[GGA-PBEsol] Ba2Fe2OS2F2 in I4/mmm: ΔEf = -2.05 eV per atom
[PBE+U] NiCoLa₂O₆ in R-3, No. 148: ΔEf = -2.59 eV per atom
[LDA] 1T-palladium ditelluride (remark: doubtful: it includes the strain energy of another functional's geometry): ΔEf = -0.31 eV per atom [experiment: formation enthalpy -75.75 kJ/mol (298.15 K, solution calorimetry)]
[PET-MAD-S 1.6 (machine-learned potential)] SnMo₃Te₈, 2D slab (remark: doubtful: it includes the strain energy of another functional's geometry): ΔEf = -0.11 eV per atom
[PET-MAD-S 1.6 (machine-learned potential)] Al₅AgMoW in P4/mmm, No. 123: ΔEf = -0.07 eV per atom
[GGA-PBEsol] NbNiAl2 in I-4m2: ΔEf = -0.27 eV per atom
[r2SCAN+rVV10] YTaO₄ (yttrium tantalate) in P2₁/c, No. 14 (remark: doubtful: it includes the strain energy of another functional's geometry): ΔEf = -3.63 eV per atom [experiment: YTaO4 (M' monoclinic, P2/c): formation enthalpy -2067 kJ/mol (powder, 298 K, oxide melt solution calorimetry with literature oxide enthalpies)]
[GGA-PBE] Cr₉YSi₄ in I4/mcm, No. 140: ΔEf = -0.21 eV per atom
[GGA-PBEsol] cubic MoBaO₃: ΔEf = -2.56 eV per atom [experiment: formation enthalpy -1234 kJ/mol]
[GGA-PBE] ReWNb₂Zr₂ in C2/m, No. 12: ΔEf = -0.18 eV per atom
[r2SCAN+rVV10] Bi3Te2Se in P-3m1 (remark: doubtful: it includes the strain energy of another functional's geometry): ΔEf = -0.25 eV per atom
[GGA-PBE] wolframite-type scandium tantalate: ΔEf = -3.19 eV per atom
[MACE-MPA-0 (machine-learned potential)] In₃PSb₂ in Cmmm, No. 65 (remark: doubtful: the cell's symmetry or starting geometry may have kept it from a lower structure): ΔEf = 0.06 eV per atom
[GGA-PBEsol] MgB₂C₂ in Pnnm, No. 58: ΔEf = -0.15 eV per atom
[GGA-PBEsol] rutile magnesium fluoride: ΔEf = -3.57 eV per atom [experiment: formation enthalpy -263.5 kcal/mol, or -3.809 eV/atom (single crystal, 298 K)]
[PBE+U] Fe₂Ru₂GdGe₂ in Pnnm, No. 58: ΔEf = -0.35 eV per atom